First-principles data

formula & symmetry & case & theory & remark & result & measured \\
\hline
TaW2 & - & (001) film, about 14 Å thick ({110} on the underlying cubic axes) & AM05 & - & density of states within about 0.2 eV of the Fermi level 0.595 states/eV per atom & - \\
CuRu3 & Pm-3m & (111) surface, 4.3 Å film & DFT (PBEsol) & - & density of states within about 0.2 eV of the Fermi level 1.358 states/eV per atom; spin polarisation near the Fermi level 25.67 %; largest spin moment on one atom 0.292 μB & - \\
epsilon-FeSi (001) surface & - & 4.4 Å thick film & DFT (PBE) & doubtful & ionization energy 4.59 eV & - \\
delafossite AgInO2 (10-10) surface & R-3m, No. 166 & 3.9 Å thick film & PW91 & doubtful: it includes the strain energy of another functional's geometry & surface energy 1.26 J/m² & - \\
W2Mo2S5Te3 & Cm & - & PET-OMat-S+D3(BJ) (machine-learned potential) & without LO-TO splitting & highest zone-center phonon 421 cm⁻¹ & - \\
Si3C & P3m1, No. 156 & - & r2SCAN+D4 & - & density of states within about 0.2 eV of the Fermi level 0.183 states/eV per atom; mean Fermi velocity 4.858 10⁵ m/s & - \\
intermetallic Li5Bi & R32, No. 155 & neutral Bi vacancy defect (VBi), supercell of 24 atoms & DFT (PBEsol) & - & density of states within about 0.4 eV of the Fermi level 0.425 states/eV per atom & - \\
magnesium cadmium zinc selenide MgCd4ZnSe6 & Pm, No. 6 & - & MACE-MPA-0 (machine-learned potential) & - & bulk modulus 42 GPa & - \\
LiO4I & I4_1/a, No. 88 & free-standing 2D crystal, 5 monolayers & PBEsol+D3 & - & electron effective mass 0.57 electron masses & - \\
TaSi3C4 & Cm, No. 8 & neutral C vacancy defect (VC) (site 3 of 4), supercell of 24 atoms & DFT (r2SCAN) & - & mean outward shift of the defect site's first shell of neighbours 0.175 Å; largest shift of a host atom 1.534 Å & - \\
Mg2AsI (11-20) surface & R3m, No. 160 & 8.8 Å thick film & DFT (PBEsol) & - & mean distance to the nearest neighbour 2.590 Å; distance between the film's outermost nuclei 7.415 Å; shortest distance between two atoms 2.454 Å & - \\
InSb3Te6 & - & free-standing 2D crystal & DFT (PBEsol) & - & lattice constant a 4.232 Å; lattice constant b 7.264 Å; height between the outermost atoms 7.280 Å & - \\
MgZnO2 & C2/m & (010) surface, 4.5 Å film & DFT (PBEsol) & - & mean distance to the nearest neighbour 2.033 Å; distance between the film's outermost nuclei 2.947 Å; shortest distance between two atoms 1.985 Å & - \\
hafnium zirconium nitride Hf6ZrN7 & C2/m, No. 12 & Cl incorporated on the N sublattice (ClN) (site 1 of 4), 14.3% Cl-doped & DFT (PBE) & - & density of states within about 0.4 eV of the Fermi level 0.305 states/eV per atom & - \\
Ta3SiC4 & P-43m, No. 215 & neutral Si vacancy defect (VSi), supercell of 32 atoms & DFT (PBEsol) & - & mean outward shift of the defect site's first shell of neighbours 0.304 Å; largest shift of a host atom 0.304 Å & - \\
FeSi-type RuSi & P2_13, No. 198 & - & HSE06@PBE & - & calculated widest gap near the Fermi level 0.553 eV; calculated gap between filled and empty levels 0.553 eV & band gap 0.26 eV (electrical transport) \\